Computed values

Zn2ZrCd [P4/mmm, no. 123]
functional: SOGGA
volume: 17 Å³/atom

Sc4Sr3O9 [R3, no. 146]
functional: rVV10
remark: doubtful: it includes the strain energy of another functional's geometry
formation energy: -3.5 eV/atom

Ag2PdI6 [P-31m, no. 162]
functional: WC
remark: doubtful: it includes the strain energy of another functional's geometry
formation energy: -0.3 eV/atom

Al2Cu2PtAg3 [Fmmm, no. 69]
functional: PBEsol
formation energy: -0.2 eV/atom

AlGaTi [P4/nmm, no. 129]
functional: LAK
remark: doubtful: it includes the strain energy of another functional's geometry
formation energy: -0.3 eV/atom

Pd3Nb2 [Immm, no. 71], +1.5% uniaxial strain along [010]
functional: r2SCAN
lattice constant a: 2.778 Å
lattice constant b: 4.057 Å
lattice constant c: 14.11 Å
density: 10.55 g/cm³
mean distance to the nearest neighbour: 2.752 Å
shortest distance from Nb to its first shell of neighbours: 2.746 Å

TiZnBi [I4/mmm]
functional: PBEsol
volume: 20 Å³/atom

KB2NbO6 [R-3, no. 148]
functional: r2SCAN
theoretical band gap: 3.2 eV

GaTi3N [P4/mbm, no. 127]
functional: PBEsol
density of states within about 0.4 eV of the Fermi level: 0.823 states/eV per atom
shear modulus (Hill average): 62.20 GPa
Young's modulus (Hill average): 167.2 GPa
elastic constant C11: 289.2 GPa
elastic constant C12: 110.5 GPa
elastic constant C13: 140.8 GPa

HgAg2SiTeSe3 [Pmn21, no. 31]
functional: MACE-MPA-0 (machine-learned potential)
formation energy: -0.2 eV/atom

ordered Al0.5In1.5O3 [R3, no. 146]
functional: HSE06
remark: doubtful: it includes the strain energy of another functional's geometry
formation energy: -1.9 eV/atom

FeV2 [P-3m1, no. 164], at 2.5 GPa
functional: HSEsol
volume: 11 Å³/atom

hexagonal La2O3 [P-3m1, no. 164]
functional: PET-OMAD-S (machine-learned potential)
remark: doubtful: it relaxed to a cell whose proportions differ from the given one's by over 8%
shear modulus (Hill average): 93.89 GPa
Young's modulus (Hill average): 232.6 GPa
elastic constant C11: 346.2 GPa
elastic constant C12: 68.50 GPa
elastic constant C13: 92.03 GPa
elastic constant C33: 183.6 GPa

V6Mo3MnCr2 [Cmmm], +2.4% uniaxial strain along [010]
functional: r2SCAN
density of states within about 0.4 eV of the Fermi level: 0.757 states/eV per atom
energy relative to the unstrained cell: 2.907 meV/atom
uniaxial stress, positive in tension: 3.304 GPa

ordered Ti0.75Zr0.25 [Pmm2, no. 25]
functional: HSE06
theoretical band gap: 0.0 eV
experimental value: Ti0.75Zr0.25 (alloy, α (hcp), P63/mmc): band gap = 0 eV (a metal, no gap)

V2MoCo9 [P-3m1]
functional: HSE06
formation energy: 0.5 eV/atom

WSn2MgO6 [R3, no. 146]
functional: LDA
theoretical band gap: 1.6 eV

Ga2Ag3Ca [Cmmm, no. 65], +2% biaxial strain in the (001) plane
functional: rev-vdW-DF2
volume: 20 Å³/atom

AlZr2 [I4/mmm, no. 139]
functional: revTPSS
formation energy: -0.3 eV/atom

AlInPSb [P2221, no. 17]
functional: r2SCAN
formation energy: -0.3 eV/atom

WCrCl5F [P1, no. 1]
functional: HSE06
remark: not the ground state; doubtful
theoretical band gap: 0.4 eV

KZnAuSe2 [Cmme]
functional: r2SCAN
hole mass (harmonic mean over directions): 0.378 m_e
highest zone-centre vibration of the computed cell: 226.2 cm⁻¹

PdTeIBr [P21/m]
functional: r²SCAN+D3(BJ)
highest zone-centre vibration of the computed cell: 214.3 cm⁻¹

InTi2NbB [P4/mmm, no. 123]
functional: PET-OMat-S (machine-learned potential)
elastic constant C44: 48.15 GPa
Poisson's ratio (Hill average): 0.286
longitudinal speed of sound in a polycrystal: 5.998 km/s
transverse speed of sound in a polycrystal: 3.285 km/s
elastic Debye temperature: 427.8 K

Hf3Se4Te2 [P-3m1]
functional: SCAN+rVV10
volume: 27 Å³/atom

Al4NiLaGe2 [R-3m, no. 166]
functional: LDA
remark: doubtful: it includes the strain energy of another functional's geometry
formation energy: -0.5 eV/atom

ZrNI [P4/nmm, no. 129]
functional: LDA+SOC
theoretical band gap: 1.3 eV

AlAgS2 [P3m1, no. 156], -1.5% biaxial strain in the (0001) plane
functional: r2SCAN
volume: 18 Å³/atom
experimental value: unstrained AlAgS2 (P3m1): volume = 18.14 Å³/atom (diffraction)

ScZrW4 [F-43m], -0.75% biaxial strain in the (111) plane
functional: r²SCAN+SOC
volume: 18 Å³/atom

Be2FrBO3F2 [R32, no. 155]
functional: DD-r²SCANH
theoretical smallest direct gap: 9.972 eV

PbNb5 [Cmmm, no. 65]
functional: PBEsol
elastic Debye temperature: 294.2 K

Sc2InYTe2 [P4mm, no. 99], +1.6% biaxial strain in the (001) plane, other dimensions held
functional: PBEsol
density of states within about 0.2 eV of the Fermi level: 0.981 states/eV per atom
energy relative to the unstrained cell: 4.433 meV/atom
mean in-plane stress, positive in tension: 1.787 GPa